Calculated properties

ZnGa6SiN8 (space group Pm) by PBE0@PBE => theoretical Eg^dir 3.833 eV
Ca2BiTaO6 (space group I4/m), at 4 GPa by HSE06@PBE => theoretical Eg^dir 3.531 eV
NaCu3O2 (space group R-3m, #166) by GW (G₀W₀@LDA) => theoretical Eg^dir 2.492 eV
vacancy-ordered double perovskite cesium tin(IV) bromide by PBE0@PBE => theoretical Eg^dir 3.126 eV
GaAlO3 (space group R3m, #160), -2% uniaxial strain along [1-100] by r²SCAN+rVV10 => theoretical Eg^dir 2.491 eV; vs expt.: GaAlO3 (alloy, R-3c): band gap 6.45 eV (film, XPS energy-loss onset)
scheelite-type thorium orthogermanate, +0.75% biaxial strain in the (001) plane by HSE03 => theoretical Eg^dir 5.761 eV
Ba2LiScO4 (space group P4/mmm), -1% biaxial strain in the (001) plane by PBEsol => theoretical Eg^dir 1.870 eV
GeSi5C6 (space group P31m), +1% biaxial strain in the (10-10) plane by GFN1-xTB (tight binding) => theoretical Eg^dir 2.763 eV
TiS2 (titanium(IV) sulfide), sheet, on the lattice of HfS2 by HSE06 => theoretical Eg^dir 1.442 eV
In2Si2O7 (indium pyrosilicate) (space group C2/m, #12), +2.25% biaxial strain in the (100) plane by r2SCAN => theoretical Eg^dir 3.053 eV
hexagonal trisodium antimonide, +1.2% biaxial strain in the (11-20) plane by LDA => theoretical Eg^dir 0.294 eV; vs expt.: Na3Sb (hexagonal, P63/mmc): band gap 1.1 eV (n-type photocathode)
pyrite-type stannic oxide (space group Pa-3, #205), +2% biaxial strain in the (111) plane, other dimensions held by PBE0@PBE => theoretical Eg^dir 1.656 eV; vs expt.: unstrained SnO2 (P42/mnm): band gap 3.6 eV (300 K, optical)
CuSbS2O8 (space group Pm, #6) by GW (G₀W₀@PBE) => theoretical Eg^dir 1.571 eV
SnSi5C6 (space group Cm, #8), -1.2% biaxial strain in the (001) plane by HSE06@PBE => theoretical Eg^dir 2.121 eV
MgZn7Se8 (space group Pm, #6) by PBE => theoretical Eg^dir 1.432 eV
SnGeSi12 (space group R3m, #160), +1.5% biaxial strain in the (0001) plane by GFN1-xTB (tight binding) => theoretical Eg^dir 0.649 eV
CdBr2, sheet by HSE06 => theoretical Eg^dir 4.380 eV
KNaMg2As2 (space group P4mm, #99), -1.5% biaxial strain in the (100) plane by HSE03 => theoretical Eg^dir 1.564 eV
Sn3SiO8 (space group P2), +3% uniaxial strain along [100] by PBE => theoretical Eg^dir 1.431 eV
SnSiO4 (space group P2), -1% uniaxial strain along [010] by PBEsol => theoretical Eg^dir 2.146 eV
HfSi5N8 (space group Pm) by HSE06 => theoretical Eg^dir 4.364 eV
LaLuO3 (lanthanum lutetium oxide) (space group P3m1, #156), +1.6% biaxial strain in the (0001) plane, other dimensions held by HSE06 => theoretical Eg^dir 6.022 eV; vs expt.: unstrained LaLuO3 (perovskite, Pnma): optical gap 5.6 eV
HfZrSnS6, sheet by PBE => theoretical Eg^dir 1.178 eV
InGa4YN6 (space group P3m1, #156) by r2SCAN => theoretical Eg^dir 1.158 eV